Q: What does PET-MAD-S 1.6 (machine-learned potential) give for AsBaSb (Amm2) (at 1.5 GPa)?
A: The volume is 31.3 Å³ per atom.

Q: What does LDA give for otavite (cadmium(II) carbonate) (R-3c) (at 1.5 GPa)?
A: The volume is 10.7 Å³ per atom.
When CdCO3 (R-3c) at ambient pressure is measured, the volume is 11.39 Å³/atom (diffraction).

Task: estimate the r2SCAN result for RaBe2AsP (Cmcm).
Answer: volume 19.8 Å³ per atom

Task: estimate the r2SCAN result for Ag<sub>2</sub>Si<sub>2</sub>Yb (Fmmm).
Answer: volume 18.5 Å³ per atom

Task: estimate the PET-OMAD-S (machine-learned potential) result for C<sub>6</sub>NbZr<sub>5</sub> (P-3m1).
Answer: volume 12.4 Å³ per atom

Task: estimate the PET-OMat-S (machine-learned potential) result for AlCuNiZn (F-43m).
Answer: volume 12.5 Å³ per atom

Q: What does PET-OMAD-S (machine-learned potential) give for alpha-germanium monotelluride?
A: The volume is 26.1 Å³ per atom.
Experimentally, GeTe (Fm-3m) has a volume of 27.16 Å³/atom (diffraction).

Q: What does r2SCAN give for Al2O3 (R3m) (-1.2% biaxial strain in the (10-10) plane)?
A: The volume is 8.9 Å³ per atom.
In the lab, unstrained Al2O3 (R-3c) shows a volume of 8.50 Å³/atom (diffraction).

Task: estimate the r²SCAN+SOC result for lutetium dititanate (Lu<sub>2</sub>Ti<sub>2</sub>O<sub>7</sub>) (C2/m) (-1.5% uniaxial strain parallel to [001]).
Answer: volume 14.1 Å³ per atom

Task: estimate the MACE-MPA-0 (machine-learned potential) result for LiScSTe (P3m1).
Answer: volume 24.2 Å³ per atom

Task: estimate the PBEsol result for Al<sub>3</sub>C<sub>2</sub>GaO<sub>2</sub> (Fmm2) (+0.8% uniaxial strain parallel to [010]).
Answer: volume 11.5 Å³ per atom

Task: estimate the LDA result for FSe<sub>2</sub> (C2/m).
Answer: volume 17.7 Å³ per atom